rhombohedral BiFeO3 in R3c / GGA-PBEsol / atomic volume 12.1 Å³/atom; vs measured: volume 12.46 Å³/atom (298 K, diffraction)
In2Sb2PAs3 in Pmm2 / SevenNet-l3i5 (machine-learned potential) / atomic volume 24.8 Å³/atom
InGaAs2 in Amm2 / PET-MAD-S 1.6+D3(BJ) (machine-learned potential) / atomic volume 25.1 Å³/atom
rocksalt GeS / r²SCAN / atomic volume 19.6 Å³/atom; vs measured: GeS (Pnma): volume 20.48 Å³/atom (diffraction)
BaAl2ZrO6 in Imm2 / SevenNet-0 (machine-learned potential) / atomic volume 11.2 Å³/atom
Rh2Ni3Al10 in P4/mmm, +1.5% biaxial strain in the (001) plane / GGA-PBEsol / atomic volume 15.9 Å³/atom
TiTaNbCo9 in P4mm, -2% biaxial strain in the (001) plane / GGA-PBE / atomic volume 11.5 Å³/atom
α-Ta2C in P-3m1 / GGA-PBE / atomic volume 13.9 Å³/atom; vs measured: volume 13.77 Å³/atom (293 K, diffraction)
SiSn in Imm2, +2.4% biaxial strain parallel to (001) / GFN1-xTB (tight binding) / atomic volume 27.6 Å³/atom
Ni2CuAl2 in P3m1 / MACE-MPA-0 (machine-learned potential) / atomic volume 13.6 Å³/atom
In2Al5As7 in I-4m2, +1.5% biaxial strain parallel to (110) / GGA-PBEsol / atomic volume 24.7 Å³/atom
ZrSiC2 in P3m1, at 3 gigapascals / PET-OMat-S+D3(BJ) (machine-learned potential) / atomic volume 12.9 Å³/atom
KBiO2 in P4mm / r2SCAN+D4 / atomic volume 17.4 Å³/atom; vs measured: KBiO2 (C2/c): volume 18.92 Å³/atom (diffraction)
ZrSiS in P4/nmm, +1% biaxial strain parallel to (001) / GGA-PBE / atomic volume 17.3 Å³/atom; vs measured: unstrained ZrSiS (P4/nmm): volume 16.86 Å³/atom (diffraction)
SnSi2Ge3 in Cm, Cm configuration, 44% heteroatomic pairs / PET-MAD-S 1.6 (machine-learned potential) / atomic volume 23.7 Å³/atom
ZnSnAsSb in R3m, +1% [1-100] uniaxial strain / GGA-PBEsol / atomic volume 27.9 Å³/atom